Simulation summary

In the lab, unstrained GeO2 (P42/mnm) shows an electronic permittivity of 4.4 (along c). In the lab, unstrained GeO2 (tetragonal, rutile, P42/mnm) shows a refractive index of 2.05. tetragonal GeO₂ (-1% biaxial strain in the (001) plane) was studied in PBE+D3(BJ)-ATM, where its lowest optical phonon at the zone centre (negative if imaginary) equals 142.0 cm⁻¹, its mean electronic relative permittivity equals 4.482 and its long-wavelength refractive index (mean over directions) equals 2.117.

Within MACE-MPA-0 (machine-learned potential), Al₂NP (P3m1) (remark: doubtful: it includes the strain energy of another functional's geometry) is found to have a formation energy of -0.5 eV/atom.

Cu₆Pt (R-3m) (-3% biaxial strain in the (0001) plane, other dimensions held) was studied in PET-OMat-S (machine-learned potential), where its energy relative to the unstrained cell equals 28.93 meV/atom and its mean in-plane stress, positive in tension equals -13.59 GPa.

AlAsINa (Fmmm) (+0.5% biaxial strain in the (010) plane) was studied in GGA-PBE, where its calculated smallest direct gap equals 1.321 eV.